Calculated properties

As₃Ga₈P₄Sb [P3m1, trigonal] was studied in GGA-PBEsol, where its atomic volume equals 22.0 Å3/atom. AsLa₂Mg₂Sb₂ [I4/mmm, tetragonal] was studied in r²SCAN+D3(BJ)-ATM, where its atomic volume equals 28.5 Å3/atom. Within DFT-LDA, urea phase IV (CH₄N₂O) (at 2 GPa) is found to have an atomic volume of 6.8 Å3/atom. Within r2SCAN meta-GGA, NbS₈Ta₅ [Pm, monoclinic] (at 1.5 GPa) is found to have an atomic volume of 19.0 Å3/atom. Within r2SCAN meta-GGA, Al₂Fe₉In [P3̄m1, trigonal] is found to have an atomic volume of 12.7 Å3/atom. Within PET-OMat-S (machine-learned potential), CuGaSe₄Si [Ama2, orthorhombic] is found to have an atomic volume of 24.1 Å3/atom. CoFe₂Ni₂Pd₃ [R3m, rhombohedral] (at 3 GPa) was studied in GGA-PBEsol, where its atomic volume equals 12.3 Å3/atom. HKSe [P2₁/m, monoclinic] was studied in rev-vdW-DF2 (remark: doubtful: it relaxed to a cell whose proportions differ from the given one's by over 8%), where its atomic volume equals 25.0 Å3/atom. YZnSb [P63/mmc] was studied in PET-OMAD-S (machine-learned potential), where its atomic volume equals 22.4 Å3/atom. AlFe₄Si₂V [R3m, rhombohedral] was studied in GGA-PBEsol, where its atomic volume equals 10.7 Å3/atom. Within HSE06 hybrid DFT, GaPd₂Y₄Zn [R3̄m, rhombohedral] is found to have an atomic volume of 22.4 Å3/atom. La₃Te₄ [R3̄m, rhombohedral] was studied in optB88-vdW, where its atomic volume equals 38.0 Å3/atom. When La3Te4 (I-43d) is measured, the volume is 31.79 Å³/atom (diffraction). Within MACE-MPA-0 (machine-learned potential), HgIn₄P₄Te [R3m, rhombohedral] is found to have an atomic volume of 28.4 Å3/atom. C₇H₆ClNO₂ [P1̄, triclinic] (at 6 GPa) was studied in r²SCAN+D3(BJ) (remark: doubtful: the cell isn't fully relaxed), where its atomic volume equals 8.2 Å3/atom. In experiments on C7H6ClNO2 (P-1) at ambient pressure, the volume is 10.99 Å³/atom (293 K, diffraction). As₂Ga₂InP [P3m1, trigonal] ((0001) biaxial strain, ε = +3%) was studied in GGA-PBEsol, where its atomic volume equals 24.6 Å3/atom. Zn4GeTeSe4 [I4/m] was studied in GGA-PBEsol, where its atomic volume equals 19.7 Å3/atom. Ag5Li3 [P4/mmm] (at 3 GPa) was studied in PET-MAD-S 1.6 (machine-learned potential), where its atomic volume equals 16.5 Å3/atom. Within PET-MAD-S 1.6+D3(BJ) (machine-learned potential), Cd₂Mg₃S₃Se₂ [Imm2, orthorhombic] ((010) biaxial strain, ε = +0.8%) is found to have an atomic volume of 24.9 Å3/atom. Within HSE06 hybrid DFT, CaMg₅Se₆ [C2/m, monoclinic] ((100) biaxial strain, ε = -0.8%) is found to have an atomic volume of 21.1 Å3/atom. O₄SeTe [Pmmn, orthorhombic] was studied in MACE-MPA-0+D3(BJ) (machine-learned potential), where its atomic volume equals 15.8 Å3/atom. Measurements on O4SeTe (P1) find a volume of 15.14 Å³/atom (diffraction). MoSiC2 [P-4m2] (at 7.5 GPa) was studied in AM05, where its atomic volume equals 11.2 Å3/atom. Pb₄SSnTe₄ [I4mm, tetragonal] was studied in r2SCAN meta-GGA, where its atomic volume equals 33.3 Å3/atom. CuHf₃PtZr₃ [R3, rhombohedral] was studied in optPBE-vdW, where its atomic volume equals 20.1 Å3/atom. CNORb [R3m, rhombohedral] was studied in vdW-DF2, where its atomic volume equals 23.2 Å3/atom.